First-principles data

BaPt$_{2}$Zn$_{4}$, (100) slab, ~8 Å thick, indexed on the ordered crystal's axes, outermost Zn replaced by Ga; HSEsol; work function 3.92 eV
CuPt3Co4O8 (R-3m); r2SCAN; V/N 10.1 Å3/atom
Hf2SnS6, sheet; r2SCAN+D3(BJ)-ATM; IP 6.96 eV
NdH2O2Cl (No. 11); PBEsol; lattice constant a 6.118 angstrom; lattice parameter b 3.828 angstrom; cell parameter along the c axis 6.705 angstrom; mass density 4.878 g/cm3; average nearest-neighbor distance 1.457 angstrom; conventional-cell β 112.1 °; vs expt.: a = 6.213, b = 3.876, c = 6.821 Å (neutron and X-ray diffraction, on the paper's own axes)
Zr$_{3}$O$_{2}$, (10$\bar{1}$1) slab, with a thickness of about 12 Å; r2SCAN; work function 2.91 eV
Sc$_{2}$FeSi$_{2}$ (C2/m, No. 12), (010) surface, 5.9 Å thick film; PBEsol; work function 4.07 eV
K$_{2}$HgCl$_{4}$ (C2/m, No. 12), (010) surface, 6.2 Å thick film; PET-OMAD-S (machine-learned potential); surface energy σ 0.18 J/m^2
LaPtGa$_{3}$ (I4mm, No. 107), (100) surface, 10.8 Å thick film; HISS; theoretical band gap 0.00 eV
iron vanadate (I$\bar{4}$m2, No. 119), nitrogen-for-oxygen substitution, 1-in-16 replacement; LDA; total spin magnetic moment of the cell 1 μB; largest atomic spin magnetic moment 3.802 μB
La$_{2}$AgAl$_{7}$ (P$\bar{4}$m2, No. 115); AM05; DOS near E$_{F}$ (about ±0.4 eV) 0.376 states/eV per atom
ordered Ge$_{0.75}$Si$_{0.25}$C (P$\bar{6}$m2, No. 187), neutral germanium-site vacancy (site 1 of 2), 32-atom simulation cell; rVV10 (remark: doubtful: the moment doesn't fit the electron count, so bands are partly filled on this k-mesh); total spin magnetic moment of the cell 1.875 μB; largest atomic spin magnetic moment 0.327 μB
Hf3TaSe8 (P-3m1), neutral Hf vacancy (site 2 of 2), 36-atom cell; r2SCAN+rVV10; DOS near E$_{F}$ (about ±0.4 eV) 0.422 states/eV per atom
TiAu3Zn2 (P4/mmm); PBEsol (remark: without LO-TO splitting); top zone-centre optical mode 220 1/cm
ordered Hf$_{0.8}$Zr$_{0.2}$S$_{1.6}$Te$_{0.4}$ (C2/m, No. 12), two-dimensional (2D) nanosheet, thickness of 2 layers; HSE06+D3; IP 5.43 eV
Au$_{2}$Pd$_{3}$Sn$_{2}$ (C2/m, No. 12), (001) surface, 13.0 Å thick film; MACE-MPA-0 (machine-learned potential); surface energy σ 0.70 J/m^2
NiCu4Ag2Zn (P4/mmm); r2SCAN; E$_{form}$ 0.08 eV/atom
Ra$_{2}$CuPoO$_{6}$ (Fm$\bar{3}$m, No. 225), antimony-for-polonium substitution, 1-in-4 replacement; BEEF-vdW (remark: doubtful: it includes the strain energy of another functional's geometry); ΔE$_{sub}$ -1.36 eV
Fr$_{2}$Na$_{3}$Br$_{5}$ (C2/m, No. 12), (010) surface, 9.3 Å thick film; PBEsol; IP 5.77 eV
Na$_{2}$PtS$_{2}$ (Immm, No. 71), (010) surface, 16.5 Å thick film; r2SCAN+D3(BJ)-ATM; IP 4.93 eV
Zr$_{6}$CoIn$_{2}$ (P$\bar{6}$2m, No. 189); r2SCAN+rVV10; DOS near E$_{F}$ (about ±0.4 eV) 1.062 states/eV per atom
Ta7NbN4 (P3m1), neutral Nb vacancy, 48-atom cell; BEEF-vdW; DOS near E$_{F}$ (about ±0.4 eV) 0.441 states/eV per atom
Ba$_{5}$Bi$_{3}$O (Fmmm, No. 69), neutral oxygen-site vacancy, 36-atom simulation cell; r2SCAN; DOS near E$_{F}$ (about ±0.4 eV) 0.222 states/eV per atom
Co$_{4}$InS$_{8}$ (F$\bar{4}$3m, No. 216); PBEsol; softest optical mode frequency at q = 0 (negative if unstable) 111.4 1/cm
Hf3TiSe8 (R-3m); r2SCAN+D3(BJ); theoretical widest gap in the density of states around E$_{F}$ 0.323 eV; theoretical E$_{gap}$ (HOMO-LUMO) 0.323 eV